Calculated properties

We ran MACE-MPA-0 (machine-learned potential) on cubic RbTaF3 (space group Pm-3m, No. 221) (on the lattice of RbVF3) and found that its shear modulus (Hill average) is 31.09 GPa, its Young's modulus (Hill average) is 76.18 GPa, its elastic constant C11 is 98.28 GPa, its elastic constant C12 is 20.15 GPa, its elastic constant C44 is 26.68 GPa and its Poisson's ratio (Hill average) is 0.225.

We ran PET-MAD-S 1.6+D3(BJ) (machine-learned potential) on monoclinic Hf4SSe6Te (space group Pm, No. 6) and found that its shear modulus (Hill average) is 21.58 GPa and its Young's modulus (Hill average) is 52.71 GPa.

When tetragonal ZrSnTe (space group P4/nmm, No. 129) is calculated with PBE+D3(BJ), the shear modulus (Hill average) is 60.51 GPa, the Young's modulus (Hill average) is 148.9 GPa, the elastic constant C11 is 151.7 GPa, the elastic constant C12 is 76.02 GPa, the elastic constant C13 is 46.38 GPa and the elastic constant C33 is 186.2 GPa.

We ran SevenNet-0 (machine-learned potential) on monoclinic IrNi3GeSi3 (space group Pm, No. 6) and found that its shear modulus (Hill average) is 36.21 GPa, its Young's modulus (Hill average) is 101.2 GPa, its Poisson's ratio (Hill average) is 0.398, its longitudinal speed of sound in a polycrystal is 5.081 km/s, its transverse speed of sound in a polycrystal is 2.090 km/s and its elastic Debye temperature is 298.3 K.

When monoclinic LuGaAl2O6 (space group Cm, No. 8) is calculated with PBEsol, the shear modulus (Hill average) is 46.26 GPa and the Young's modulus (Hill average) is 122.9 GPa.

We ran SevenNet-0 (machine-learned potential) on hexagonal Mn4GaAlC2 (space group P-6m2, No. 187) and found that its shear modulus (Hill average) is 45.84 GPa, its Young's modulus (Hill average) is 126.1 GPa, its elastic constant C11 is 272.8 GPa, its elastic constant C12 is 196.5 GPa, its elastic constant C13 is 125.5 GPa and its elastic constant C33 is 174.1 GPa.

We ran MACE-MPA-0 (machine-learned potential) on hexagonal RhCo4Ag (space group P-6, No. 174) and found that its shear modulus (Hill average) is 58.68 GPa, its Young's modulus (Hill average) is 156.1 GPa, its elastic constant C11 is 228.2 GPa, its elastic constant C12 is 116.3 GPa, its elastic constant C13 is 102.5 GPa and its elastic constant C33 is 282.7 GPa.

When cubic Ba2PbSnO6 (space group Fm-3m, No. 225) is calculated with SevenNet-l3i5+D3(BJ) (machine-learned potential), the shear modulus (Hill average) is 76.48 GPa, the Young's modulus (Hill average) is 192.1 GPa, the elastic constant C11 is 245.8 GPa, the elastic constant C12 is 73.81 GPa, the elastic constant C44 is 70.71 GPa and the Poisson's ratio (Hill average) is 0.256.

When trigonal aluminium sulphide (space group P-3m1, No. 164) is calculated with PET-OMat-S+D3(BJ) (machine-learned potential), the shear modulus (Hill average) is 29.29 GPa, the Young's modulus (Hill average) is 73.63 GPa, the elastic constant C11 is 164.3 GPa, the elastic constant C12 is 47.30 GPa, the elastic constant C13 is 12.19 GPa and the elastic constant C33 is 56.46 GPa.

When trigonal VSnS4 (space group P3m1, No. 156) is calculated with PET-OMat-S+D3(BJ) (machine-learned potential), the shear modulus (Hill average) is 19.59 GPa, the Young's modulus (Hill average) is 49.81 GPa, the elastic constant C11 is 115.8 GPa, the elastic constant C12 is 31.15 GPa, the elastic constant C13 is 11.79 GPa and the elastic constant C33 is 38.61 GPa.

We ran SevenNet-0 (machine-learned potential) on HgSnSeTe (space group Ima2) and found that its shear modulus (Hill average) is 5.22 GPa, its Young's modulus (Hill average) is 14.36 GPa, its Poisson's ratio (Hill average) is 0.376, its longitudinal speed of sound in a polycrystal is 1.898 km/s, its transverse speed of sound in a polycrystal is 0.847 km/s and its elastic Debye temperature is 91.55 K.

When Sc5AlN6 (space group P-6m2) is calculated with PET-OMAD-S (machine-learned potential), the shear modulus (Hill average) is 77.45 GPa, the Young's modulus (Hill average) is 201.5 GPa and the Poisson's ratio (Hill average) is 0.301.

We ran r2SCAN+rVV10 on orthorhombic GaAlPBi (space group Pmm2, No. 25) and found that its shear modulus (Hill average) is 35.35 GPa, its Young's modulus (Hill average) is 89.43 GPa, its Poisson's ratio (Hill average) is 0.265, its longitudinal speed of sound in a polycrystal is 4.479 km/s, its transverse speed of sound in a polycrystal is 2.533 km/s and its elastic Debye temperature is 285.4 K.

When cubic barium hydride fluoride (space group F-43m, No. 216) is calculated with PBEsol, the shear modulus (Hill average) is 23.44 GPa, the Young's modulus (Hill average) is 60.02 GPa, the elastic constant C11 is 73.12 GPa, the elastic constant C12 is 31.84 GPa and the elastic constant C44 is 25.51 GPa.

When rhombohedral lutetium(III) oxide (space group R-3, No. 148) is calculated with CHGNet 0.3.0 (machine-learned potential), the shear modulus (Hill average) is 63.65 GPa, the Young's modulus (Hill average) is 162.0 GPa, the elastic constant C11 is 259.1 GPa, the elastic constant C12 is 108.8 GPa, the elastic constant C13 is 60.25 GPa and the elastic constant C33 is 149.8 GPa. Measurements on Lu2O3 (Ia-3) find a Young's modulus of 204 GPa (powder, sonic resonance). Measurements on Lu2O3 (Mn2O3 type, Ia-3) find a shear modulus of 69.31 GPa (polycrystal, 293 K, 96% dense, resonance).

When wurtzite aluminum arsenide is calculated with MACE-MPA-0 (machine-learned potential), the shear modulus (Hill average) is 34.47 GPa, the Young's modulus (Hill average) is 91.18 GPa, the elastic constant C11 is 132.6 GPa, the elastic constant C12 is 66.16 GPa, the elastic constant C13 is 53.10 GPa and the elastic constant C33 is 161.3 GPa. In the lab, AlAs (F-43m) shows a shear modulus of 42.4 GPa and a Young's modulus of 116 GPa.

When orthorhombic Al3P2As (space group C222, No. 21) is calculated with PET-MAD-S 1.6 (machine-learned potential), the shear modulus (Hill average) is 44.78 GPa, the Young's modulus (Hill average) is 112.0 GPa, the highest zone-centre vibration of the computed cell is 440.8 cm⁻¹, the energy relative to the I-4m2 order is -0.610 meV/atom, the Poisson's ratio (Hill average) is 0.251 and the Vickers hardness (empirical estimate) is 6.761 GPa.

When hexagonal SbNbC2 (space group P63mc, No. 186) is calculated with PET-MAD-S 1.6 (machine-learned potential) (remark: doubtful: it relaxed to a cell whose proportions differ from the given one's by over 8%), the shear modulus (Hill average) is 34.58 GPa, the Young's modulus (Hill average) is 89.79 GPa, the elastic constant C11 is 211.0 GPa, the elastic constant C12 is 88.01 GPa, the elastic constant C13 is 18.31 GPa and the elastic constant C33 is 88.42 GPa.

We ran SevenNet-l3i5 (machine-learned potential) on trigonal ZrVN2 (space group P-3m1, No. 164) and found that its shear modulus (Hill average) is 100.3 GPa, its Young's modulus (Hill average) is 271.0 GPa, its elastic constant C11 is 392.6 GPa, its elastic constant C12 is 208.6 GPa, its elastic constant C13 is 244.0 GPa and its elastic constant C33 is 653.0 GPa.

We ran PET-OMAD-S (machine-learned potential) on tetragonal InBN2 (space group P-4m2, No. 115) and found that its shear modulus (Hill average) is 118.6 GPa, its Young's modulus (Hill average) is 300.2 GPa, its elastic constant C11 is 394.7 GPa, its elastic constant C12 is 71.23 GPa, its elastic constant C13 is 146.3 GPa and its elastic constant C33 is 416.6 GPa.

When trigonal Al3P2Sb (space group P3m1, No. 156) is calculated with LDA, the shear modulus (Hill average) is 39.25 GPa, the Young's modulus (Hill average) is 100.1 GPa, the elastic constant C11 is 133.5 GPa, the elastic constant C12 is 46.87 GPa, the elastic constant C13 is 40.19 GPa and the elastic constant C33 is 147.9 GPa.

When tetragonal Sr2ZrTiO6 (space group P4/mbm, No. 127) is calculated with rigid-ion Morse (force field), the shear modulus (Hill average) is 97.42 GPa, the Young's modulus (Hill average) is 243.8 GPa, the highest zone-centre vibration of the computed cell is 948.9 cm⁻¹, the energy relative to the I4/m order is 9.460 meV/atom, the Poisson's ratio (Hill average) is 0.252 and the longitudinal speed of sound in a polycrystal is 7.514 km/s.

When orthorhombic LuBi2 (space group Cmce, No. 64) is calculated with MACE-MPA-0 (machine-learned potential), the shear modulus (Hill average) is 18.78 GPa, the Young's modulus (Hill average) is 50.43 GPa, the Poisson's ratio (Hill average) is 0.342, the longitudinal speed of sound in a polycrystal is 2.663 km/s, the transverse speed of sound in a polycrystal is 1.304 km/s and the elastic Debye temperature is 140.8 K.

We ran r2SCAN+rVV10 on trigonal H2NiO2 (space group P3m1, No. 156) (remark: not the ground state) and found that its shear modulus (Hill average) is 10.61 GPa, its Young's modulus (Hill average) is 30.10 GPa, its largest spin moment on one atom is 1.657 μB, its energy relative to the P-3m1 structure is 257.2 meV/atom and its Poisson's ratio (Hill average) is 0.419. In experiments on H2NiO2 (beta, brucite type, P-3m1), the ordered moment is 2 μB (powder, for Ni, neutron diffraction).